InAl3N4 (space group P3m1); GW (G0W0@LDA); calculated lowest direct band-gap energy E_dir: 2.629 eV
ZrTiZn (space group I4mm); LDA; E_f: -0.1 eV/atom
Na2PbBr4 (space group Cmmm); LDA; average electron effective mass: 0.52 m_e
Fe2 Hf3 Mn1 Sb6 (space group P3̄1m, no. 162); PBEsol+SOC; density of states within about 0.4 eV of the Fermi energy: 0.705 states/eV per atom
Ca1 Co1 P2 Rh1 (space group I4̄m2, no. 119), +4.5% shear strain between [110] and [001]; GGA-PBEsol; total magnetic moment per atom: 0.1 μ_B/atom
Al1 Ga2 In1 Sb4 (space group I4̄, no. 82); HSE06; calculated bandgap: 1.0 eV
Ba2 Hf1 O6 Ta1 (space group P4/mmm, no. 123); rMS-RPBEl; density of states within about 0.2 eV of the Fermi energy: 0.233 states/eV per atom
As1 Ca1 F1 Zn1 (space group P4/nmm, no. 129); r²SCAN (remark: without LO-TO splitting); highest phonon wavenumber at q = 0 (without LO–TO splitting): 314 cm^-1
Ca2 Ni1 Pd1 (space group Fm3̄m, no. 225); LDA; B_0: 68 GPa
Mo1 Ni2 Pt1 (space group I4/mmm, no. 139); r²SCAN; resistivity ρ at 300 K: 18 micro-ohm cm
zircon-type hafnium(IV) silicate, -2% uniaxial strain along [110]; GGA-PBEsol; lowest zone-centre optic mode frequency (negative when imaginary): 129.7 cm^-1; lattice thermal conductivity at 300 K, averaged over x, y and z: 19.56 W/(m·K); κ_lat ⊥ c at 300 K: 19.20 W/(m·K); phonon thermal conductivity along the c-axis at 300 K: 20.27 W/(m·K); κ_l,avg (300 K, no isotope scattering): 19.68 W/(m·K) [lab value: unstrained HfSiO4 (I41/amd): thermal conductivity = 11 W/(m K) (polycrystal, 295 K), thermal conductivity = 13.3 W/(m K) (polycrystal, 97.6% dense, 303 K, laser flash and hot disk)]
Ge1 Nb1 Ti1 (space group P6̄2m, no. 189); MS2; cell volume per atom: 16 Å³/atom
Ba1 Li2 P1 Sb1 (space group I4mm, no. 107); GGA-PBEsol (remark: without LO-TO splitting); highest phonon wavenumber at q = 0 (without LO–TO splitting): 376 cm^-1
Rh1 Ru1 Sn4 (space group I422, no. 97); r2SCAN+D3(BJ); cell volume per atom: 19 Å³/atom
zinc-blende ZnS (space group F4̄3m, no. 216), -2% uniaxial strain along [001]; r²SCAN; ΔE vs. the undeformed cell: 1.516 meV atom⁻¹; uniaxial stress σ (positive in tension): -1.168 GPa
MgZrNi4 (space group F-43m); r²SCAN; cell volume per atom: 13 Å³/atom